Simulation summary

Within r²SCAN+rVV10, a (131)-oriented surface of actinium indium sulfide (Ac3InS6) (Cmc2_1) is found to have a surface energy of 0.73 J/m².
BeAg2GeSe4 (I-4) was studied in r²SCAN+rVV10, where its net magnetic moment equals 0.00 μB per atom.
Within r2SCAN, intermetallic Fe5Co4 (I4/mmm) is found to have a width of the hyperbolic range of photon energy of 0.00 eV, a chroma C* of 2, a lightness L* of 77, a redness a* of 1, a yellowness b* of 2 and a least plasma energy over polarisations of 6.73 eV.
Within G0W0 from r²SCAN, antiperovskite Sr3SbN (gap: G0W0, wavelength: 193, thickness: 500) is found to have a calculated band gap by G0W0 to which the spectrum is moved of 1.17 eV. Experiment gives it a band gap of 1.15 eV (powder, diffuse reflectance).
bismuth sulfide (Pnma) was studied in DD-RSH-CAM with spin-orbit coupling, where its calculated excess of the least direct gap over the band gap by DD-RSH-CAM equals 0.04 eV.
Within Boltzmann equation in the hybrid HSE06, magnesium zirconate (R3c) (temperature: 300) is found to have a mean lattice thermal conductivity at 300 K by the Boltzmann equation in HSE06 of 10.30 W/(m K), a lattice thermal conductivity in its worst direction at 300 K by the Boltzmann equation in HSE06 of 9.88 W/(m K), a ratio of the best direction's lattice thermal conductivity to the worst's at 300 K by the Boltzmann equation in HSE06 of 1.13, a mean width of the phonons, as a share of their frequency, at 300 K by the Boltzmann equation in HSE06 of 1.58 % and a share of the lattice thermal conductivity that is tunnelling between modes at 300 K by the Boltzmann equation in HSE06 of 3.72 %.
Within PBEsol, a (011)-oriented surface of hafnium tin carbide (Hf3SnC) (Cmcm) is found to have a surface energy of 1.92 J/m².
Within HSE06, magnesium gallium tin nitride (MgGa2SnN4) (I-42m) is found to have a volume of 12.5 Å³ per atom.
CaLaFeTaO6 (Pc) was studied in r²SCAN+U, where its net magnetic moment equals 0.00 μB per atom.
Ge2TeS (P2_1/m) was studied in r²SCAN+rVV10, where its shear modulus equals 16 GPa and its Young's modulus equals 40 GPa.
potassium palladium oxide (KPd2O3) (R-3m) was studied in HSE06, where its complexity factor of the holes in HSE06 equals 2.8, its hole mass in HSE06, in the lightest direction equals 0.98 mₑ, its least vertical distance from the holes' band to the next, near its edge, in HSE06 equals 0.23 eV, its assured complexity factor of the holes in HSE06 equals 2.0 and its assured density-of-states mass of the holes in HSE06 equals 2.14 mₑ.
calcium gallogermanate (C2) was studied in r2SCAN, where its density equals 4.57 g/cm³, its energy above competing phases equals 31 meV/atom and its cohesive energy equals 5.28 eV/atom.